With DFT-PBE, we obtain for Cu2Cr2B2O11 in C2/m a volume of 15.1 Å³ per atom.
With DFT-r2SCAN, we obtain for Cr₂KNaTe₄ in #74 a largest atomic moment of 3.44 μB, a magnetisation of 0.32 T and a lead of parallel spins over the best other order of 43 meV per magnetic atom.
Calculations on MnCoGe in Pnma with DFT-r2SCAN yield a magnetisation of 1.20 T and a size of the spin polarisation at Fermi level of 85 %. In experiments on it, the saturation moment per atom is 1.387 μB (polycrystal, 5 K, SQUID magnetometry).
Calculations on BrCeO in #194 with r2SCAN+rVV10 yield a largest atomic moment of 0.89 μB, a magnetisation of 0.00 T and a lead of parallel spins over the best other order of -1 meV per magnetic atom.
Calculations on B4 MgS with DFT-HSE06 yield a calculated least direct gap of 4.57 eV.
Calculations on Li7Ti10Ni11Al11 in Pmm2 with DFT-r2SCAN yield a density of 4.78 g/cm³, an energy above competing phases of 26 meV/atom, a cohesive energy of 4.30 eV/atom and a states at Fermi level of 0.15 per eV per atom.
Calculations on Al₂Mg₂Se₅ in #5 with r2SCAN+rVV10 yield a volume of 25.2 Å³ per atom.
With r2SCAN+rVV10, we obtain for BeF₄Ge in #4 an energy of formation of -2.84 eV per atom.
Calculations on Br₂Na in #12 with DFT-r2SCAN yield a density of 3.33 g/cm³, an energy above competing phases of 24 meV/atom and a cohesive energy of 2.43 eV/atom.
Calculations on Fe₄K₂O₇ in #162 with DFT-r2SCAN yield a density of 4.32 g/cm³, an energy above competing phases of 4 meV/atom and a cohesive energy of 4.85 eV/atom.
Calculations on La₃SbSe₂ in #194 (element: F) with r2SCAN+rVV10 yield a mean binding energy of F in the voids of 5.52 eV per atom, a swelling on filling with F of 3.2 %, a F atoms taken up per formula unit of 1, an energy above rivals once filled with F of 37 meV per atom and a mean binding energy of the F that fills it of 5.52 eV.
Calculations on BeO₆P₂ in #14 with DFT-r2SCAN yield an energy of formation of -2.50 eV per atom.
With r2SCAN+U, we obtain for O₆TaV₃ in #146 a largest atomic moment of 2.07 μB, a magnetisation of 0.22 T and a lead of parallel spins over the best other order of -107 meV per magnetic atom.
With DFT-PBE, we obtain for CaN₂U in #141 a calculated band gap of 0.00 eV.
Calculations on ZrOS in P3m1 with HSE06+D3 yield a calculated band gap of 2.41 eV.
Calculations on Ge₂IrU in #71 with DFT-r2SCAN yield a net moment of 0.00 μB per atom.
With r2SCAN+rVV10, we obtain for ClCoSe in #12 a density of 5.09 g/cm³, an energy above competing phases of 72 meV/atom and a cohesive energy of 3.65 eV/atom.
Calculations on BrHMnO in #156 with r2SCAN+rVV10 yield a volume of 14.5 Å³ per atom.
Calculations on SnTi₃ in #223 with DFT-PBE yield an energy of formation of -0.29 eV per atom.
Calculations on Nb₂O₁₁Tm₄ in #12 with DFT-PBE yield an energy of formation of -3.26 eV per atom.
With DFT-r2SCAN, we obtain for double perovskite CaIrO₆Sr₂ a largest altermagnetic splitting of 0.10 eV, a mean altermagnetic splitting of 0.016 eV and a lead of the best altermagnetic order over the best other of 0.2 meV per magnetic atom.
Calculations on K₃O₃Tl in #12 with DFT-r2SCAN yield a volume of 20.3 Å³ per atom.
With DFT-PBE, we obtain for B₄Co₂EuNi₂ in #81 a shear modulus of 93 GPa and a Young's modulus of 240 GPa.
Calculations on antiperovskite Co₃CuN with PBEsol+DMFT at 600 K with a fixed double counting, paramagnetic yield a paramagnet's gap by DMFT of 0.0 eV, a mass enhancement by DMFT of 2.7, an electronic heat capacity coefficient γ by DMFT, per formula unit of 105.0 mJ/(mol K²), a largest instantaneous local moment along one axis by DMFT of 1.60 μB and a paramagnet's largest lasting local moment along one axis by DMFT of 0.8 μB.